First-principles data

HSE06 run on InAl4PSb4 in I-4, at 1.5 GPa finished: change in volume = -2.377 %
HSE06 run on NiB2O4 in C2/c, spins up-up-down-down finished: net magnetic moment = 0.00 μB per atom
PBEsol run on EuOF in R-3m finished: net magnetic moment = 2.00 μB per atom
r2SCAN+rVV10 run on Hf3Fe4Ga in R-3m, no. 166 finished: volume = 14.1 Å³ per atom
PBEsol run on ErAgTe2 in P-421m, no. 113, at a pressure of 4 GPa finished: volume = 25.8 Å³ per atom
r2SCAN run on Ti2Cu3 in I4/mmm, +0.75% shear strain between [001] and [100] finished: density of states within about 0.2 eV of the Fermi level = 0.537 states/eV per atom, spin polarisation near the Fermi level = -18.53 %, largest spin moment on one atom = 0.517 μB
PET-MAD-S 1.6 (machine-learned potential) run on In5N2PAs2 in Imm2 finished: shear modulus (Hill average) = 35.28 GPa, Young's modulus (Hill average) = 91.74 GPa, Poisson's ratio (Hill average) = 0.300, Vickers hardness (empirical estimate) = 5.327 GPa, longitudinal speed of sound in a polycrystal = 4.564 km/s, transverse speed of sound in a polycrystal = 2.439 km/s
HSE06 run on Mg6ZnGa2 in P-62m, no. 189 (remark: without LO-TO splitting) finished: highest zone-center phonon frequency = 249 cm⁻¹
HSE06 run on La2MnPt3As4 in P-4m2, no. 115, in the ferromagnetic phase finished: net magnetic moment = 0.43 μB per atom
r2SCAN run on SrZrN2 in I-42d, no. 122 (remark: doubtful: the cell is unstable against strain in DFT) finished: elastic constant C11 = 210.4 GPa, elastic constant C12 = 64.60 GPa, elastic constant C13 = 78.29 GPa, elastic constant C33 = 69.36 GPa, elastic constant C44 = 49.95 GPa
r2SCAN run on rhombohedral V2O3 finished: density of states within about 0.2 eV of the Fermi level = 0.507 states/eV per atom, spin polarisation near the Fermi level = 100 %, largest spin moment on one atom = 1.903 μB [measured: ordered moment = 1.2 μB (for V)]
LAK run on AlNb3 in Immm, no. 71, same cell size and shape as AlW3 finished: density of states within about 0.2 eV of the Fermi level = 0.913 states/eV per atom, mean Fermi velocity = 3.662 10⁵ m/s
evGW0@PBEsol run on Tl5Br4I in C2/m, +3% biaxial strain in the (001) plane, other dimensions held finished: calculated band gap = 3.47 eV
HSE06 run on scheelite-type PbWO4 finished: volume = 15.3 Å³ per atom [measured: volume = 14.91 Å³/atom (1 K, diffraction)]
r2SCAN run on TiAgGa in P63/mmc, no. 194, (0001) biaxial strain, ε = +0.5% finished: volume = 16.4 Å³ per atom
PBEsol run on Au9In3Bi2Sb in R3, at 2 GPa finished: density of states within about 0.4 eV of the Fermi level = 0.344 states/eV per atom
PBEsol+DMFT run on MnZn7 in R-3m, no. 166 finished: largest lasting moment of a d shell in the paramagnet = 2.347 μB, largest instantaneous moment of a d shell = 2.777 μB
PBEsol run on ordered Au2Sn0.5Ge0.5Sb in P2/m, no. 10 finished: density of states within about 0.4 eV of the Fermi level = 0.408 states/eV per atom
r2SCAN run on Al5InSb2As4 in P3m1, no. 156 finished: calculated band gap = 0.97 eV
r2SCAN+rVV10 run on SbI3 in C2/m, no. 12 finished: shear modulus (Hill average) = 7.47 GPa, Young's modulus (Hill average) = 18.78 GPa, Poisson's ratio (Hill average) = 0.257
r2SCAN run on Y2Ge3Si2 in C2/m finished: volume = 20.2 Å³ per atom
r2SCAN run on FePdS2 in P-6m2, -2% uniaxial strain along [0001] (remark: doubtful) finished: orbital moment of the most magnetic element = 0.033 μB, energy relative to the unstrained cell = 7.446 meV/atom, uniaxial stress, positive in tension = -7.710 GPa
PET-OMAD-S (machine-learned potential) run on BaGa6 in Cmcm (remark: without LO-TO splitting) finished: highest zone-center phonon frequency = 198 cm⁻¹
HSE06 run on perovskite ScVO3, under uniaxial strain of +1% in the [010] direction finished: longest distance from O to its first shell of neighbours = 2.388 Å
CAM-B3LYP run on CuBC4N4 in P-43m, no. 215 finished: calculated band gap = 7.96 eV
HSE03 run on Sn2As2Se5 in P-3m1, no. 164, under +4.5% shear between [1-100] and [0001] finished: calculated band gap = 0.28 eV
PBEsol run on Sr2CuCrO3S in Pmmn, no. 59, spiral order, spins rotating in 90° steps finished: largest spin moment on one atom = 2.597 μB, energy relative to the parallel start = -7.135 meV per Cr atom
HSE06 run on LiScRhPt in F-43m, no. 216, same cell size and shape as MgScRhPt finished: calculated band gap = 0.00 eV
PBEsol run on Ga10N8AsP in C222 finished: calculated band gap = 0.00 eV
PBEsol run on Mn3Si in P63/mmc, no. 194, ++− spin pattern finished: calculated band gap = 0.00 eV [measured: Mn3Si (Fm-3m): band gap = 0 eV (metallic, no gap)]
HSE06 run on GaAuTe2 in R-3m, no. 166, same cell size and shape as ScAuTe2 finished: density of states within about 0.2 eV of the Fermi level = 0.498 states/eV per atom, mean Fermi velocity = 8.160 10⁵ m/s
PBEsol+DMFT run on RuCu2Al3 in P-3m1, no. 164 finished: largest lasting moment of a d shell in the paramagnet = 0.100 μB, largest instantaneous moment of a d shell = 1.348 μB, mass enhancement of the quasiparticles = 1.075